Simulation summary

1. KLaCr2O6 [No. 123]: r2SCAN cell volume per atom 11.2 Å³/atom
2. Al3NP2 [No. 21]: MACE-MPA-0 (machine-learned potential) minimum optical phonon frequency ω_min at the Γ point (imaginary modes negative) 117.9 cm⁻¹
3. Zn5HgSe5Te [No. 156]: PET-OMat-S (machine-learned potential) single-crystal elastic constant C44 19.73 GPa
4. LiCo2Sn [No. 225]: r2SCAN formation enthalpy 0.13 eV/atom
5. Zr7C3N4 [No. 12], biaxially strained by -0.8% in the (001) plane: MACE-MPA-0 (machine-learned potential) energy difference ΔE with respect to the unstrained lattice 2.782 meV/atom, mean in-plane stress σ_∥ (positive = tensile) -4.477 GPa
6. Ge2Si5 [No. 8]: HSE06 calculated E_gap 1.15 eV
7. cubic perovskite neodymium aluminate [No. 221], fixed GdAlO3 cell: r²SCAN+rVV10 magnetic moment 0.60 μ_B/atom
8. silver indium telluride (AgInTe2) [No. 115], at p = 1.5 GPa: PET-MAD-S 1.6 (machine-learned potential) (remark: without LO-TO splitting) maximum zone-center phonon frequency (no LO-TO splitting) 179 cm⁻¹; vs observed: AgInTe2 (I-42d) at ambient pressure: highest zone-centre phonon = 168 cm⁻¹ (far-infrared reflectivity)
9. rock-salt cadmium sulfide [No. 225], at p = 3 GPa: revPBE calculated E_gap 0.36 eV; vs observed: CdS (P63mc) at ambient pressure: band gap = 2.4 eV (bulk)
10. CaScGa8 [No. 12]: PBE (remark: doubtful) DOS near E_F (about ±0.2 eV) 0.409 states/eV per atom
11. YCu2Er [Fm-3m], on the lattice of YCu2In: PBEsol magnetic moment 0.63 μ_B/atom
12. Sr2BN2Br [R-3m], -2% biaxial strain in the (0001) plane: PBEsol minimum optical phonon frequency ω_min at the Γ point (imaginary modes negative) 54.02 cm⁻¹, orientationally averaged electronic relative permittivity ε_r,∞ 3.740, isotropically averaged refractive index n(λ → ∞) 1.934, birefringence (n_e − n_o) 0.099
13. Ca2NCl [R-3m], -3% uniaxial strain along [0001], other dimensions held: PBEsol energy difference ΔE with respect to the unstrained lattice 6.064 meV/atom, applied uniaxial stress (σ > 0 for tension) -3.570 GPa
14. TaVF [No. 8], biaxially strained by +3% in the (001) plane: RPBE DOS near E_F (about ±0.2 eV) 0.651 states/eV per atom, Fermi velocity averaged over the Fermi surface 3.273 10⁵ m/s
15. Cd2STe [Cm]: MS2 (remark: doubtful: it includes the strain energy of another functional's geometry) formation enthalpy -0.49 eV/atom
16. ordered TiSn0.5Si0.5O4 [No. 47], at p = 16 GPa: vdW-DF-C09 electron effective mass 0.86 m₀
17. TaNb3Co8 [P3m1], no spin: PBEsol cell volume per atom 12.2 Å³/atom
18. MnPO3 [C2/m]: rev-vdW-DF2 largest single-site spin moment (m_max) 4.384 Bohr magnetons
19. GaB3N2Sb2 [No. 25]: LDA DOS near E_F (about ±0.2 eV) 0.103 states/eV per atom
20. brookite TiO2 [Pbca], +1% biaxial strain in the (001) plane, other dimensions held: SevenNet-0 (machine-learned potential) energy difference ΔE with respect to the unstrained lattice 2.875 meV/atom, mean in-plane stress σ_∥ (positive = tensile) 4.080 GPa
21. Cs2PdBr4 [P4/mmm]: PET-OMat-S (machine-learned potential) formation enthalpy -1.36 eV/atom
22. ordered Zr0.2Ti0.8N [No. 166], biaxially strained by +0.8% in the (10-10) plane: LAK DOS near E_F (about ±0.2 eV) 0.427 states/eV per atom, energy difference ΔE with respect to the unstrained lattice 2.466 meV/atom, mean in-plane stress σ_∥ (positive = tensile) 4.300 GPa
23. Al4N3As [Amm2]: PBE+SOC DOS near E_F (about ±0.2 eV) 0.098 states/eV per atom
24. ordered Ge0.75Si0.25O2 [No. 25]: r2SCAN configurational energy (Immm ordering taken as zero) 3.483 meV/atom
25. La2ZnMo3O10 [I-4m2], on the lattice of La2ZnTi3O10: PBE average nearest-neighbor distance 2.021 angstrom, mean first-shell distance ⟨R⟩ for the Mo site 1.944 angstrom
26. MgZnSiGeO6 [R3], +1% uniaxial strain along [0001], other dimensions held: PBE electron effective mass 0.32 m₀
27. InAlO3 [No. 160]: PBE+D3(BJ) formation enthalpy -1.94 eV/atom
28. K4Cd2CS2 [No. 123]: PET-OMat-S (machine-learned potential) cell volume per atom 28.2 Å³/atom
29. ilmenite-type zinc metagermanate: PBE minimum optical phonon frequency ω_min at the Γ point (imaginary modes negative) 117.0 cm⁻¹
30. ZnZr2 [I4/mmm]: SevenNet-0 (machine-learned potential) (remark: without LO-TO splitting) maximum zone-center phonon frequency (no LO-TO splitting) 152 cm⁻¹
31. AgCoP2O7 [No. 4]: PBE+U largest single-site spin moment (m_max) 2.770 Bohr magnetons
32. δ-titanium hydride: r2SCAN DOS near E_F (about ±0.2 eV) 0.559 states/eV per atom, Fermi velocity averaged over the Fermi surface 1.962 10⁵ m/s, isotropically averaged Drude plasma energy 2.900 eV, product of resistivity and electron mean free path, averaged over directions 11.10 10⁻¹⁶ Ω m²